First-principles data

compound  space group  system  theory  remark  result  experimental value
CdZn2SSe2  No. 119  -  PET-OMat-S (machine-learned potential)  without LO-TO splitting  highest zone-center phonon frequency 270 cm-1  -
rocksalt BaS  -  (001) biaxial strain, ε = +0.5%  r2SCAN  -  volume 33.4 Å³/atom  unstrained BaS (Fm-3m): volume 32.58 Å³/atom (diffraction)
calcite CaCO3  -  -  PBEsol  -  hole mass (harmonic mean over directions) 2.452 m_e  -
CsCl-type ZrRu  -  -  PBE  without LO-TO splitting  highest zone-center phonon frequency 181 cm-1  -
RuCoSi2  No. 123  -  PET-OMAD-S (machine-learned potential)  without LO-TO splitting  highest zone-center phonon frequency 472 cm-1  -
LiAgIn2Te4  No. 82  -  PBEsol  -  mean electron effective mass 0.10 m_e  -
InAlO3  No. 160  (0001) biaxial strain, ε = -1%  PBEsol  -  lattice constant a 3.210 Å; lattice constant c 18.08 Å; density 5.861 g/cm³; mean distance to the nearest neighbour 1.932 Å; shortest distance from O to its first shell of neighbours 1.853 Å; longest distance from O to its first shell of neighbours 1.905 Å  -
Ca3PCl3  No. 221  (001) biaxial strain, ε = -1.5%  PBEsol  without LO-TO splitting  highest zone-center phonon frequency 302 cm-1  -